DFT results

BaAl4 (space group I4/mmm), at 2 GPa / SCAN / calculated energy gap: 0.00 eV
Ta2CrV2N5 (space group P3m1), +0.5% uniaxial strain along [0001] / DFT (PBEsol) / calculated energy gap: 0.00 eV
tetragonal HfO₈Si₂Zr (space group I-4, tetragonal), -1% strain applied along the [001] axis / DFT (PBE) / calculated energy gap: 4.40 eV
Al5P4As (space group I-4) / HSE06@PBE / calculated energy gap: 2.25 eV
orthorhombic In₂LuO₆Y (space group Imm2, orthorhombic) / B3LYP+D3(BJ)-ATM / calculated energy gap: 3.93 eV
beta-tin monotelluride, +2.25% (0001) biaxial strain, out-of-plane dimension fixed / LDA (VWN) / calculated energy gap: 0.00 eV [measured: unstrained SnTe (rock salt, Fm-3m): band gap 0.18 eV]
trigonal Hf₂Se₆Ti (space group P-3m1, trigonal) / r²SCAN+D3(BJ) (remark: doubtful: so small a gap may close between the k-points) / calculated energy gap: 0.05 eV
rhombohedral ordered Ge₀.₇Si₀.₃ (space group R3m, rhombohedral) / PBE0 / calculated energy gap: 1.53 eV
α-aluminium oxide, (0001) biaxial strain, ε = -1.2% / HSE06@PBE / calculated energy gap: 7.95 eV [measured: unstrained Al2O3 (corundum, R-3c): band gap 9.1 eV (300 K, normal-incidence specular reflectance)]
tetragonal ordered Si₀.₇₅Sn₀.₂₅ (space group P-4m2, tetragonal) / GW (G0W0 from PBE) / calculated energy gap: 0.60 eV
trigonal CN₅Nb₅Zr (space group P3m1, trigonal), +2% strain applied along the [11-20] axis / r2SCAN meta-GGA / calculated energy gap: 0.00 eV
hexagonal MoSn₂ (space group P6₂22, hexagonal), (0001) biaxial strain, ε = +0.8% / DFT (PBEsol) / calculated energy gap: 0.20 eV
tetragonal lithium indium telluride (LiInTe₂) (space group P-4m2, tetragonal) / revPBE / calculated energy gap: 0.85 eV [measured: LiInTe2 (chalcopyrite, I-42d): band gap 1.46 eV]
tetragonal BaHf₂O₆Sr (space group P4/mmm, tetragonal), (110) biaxial strain, ε = +1.6% / PBE0@PBE / calculated energy gap: 6.07 eV
NaZnHBr2 (space group Pmmm), at 5 GPa / HSE06@PBE / calculated energy gap: 2.59 eV
trigonal CdMgS₃Zn (space group P3m1, trigonal), (0001) biaxial strain, ε = -1.2% / DFT (PBEsol) / calculated energy gap: 1.46 eV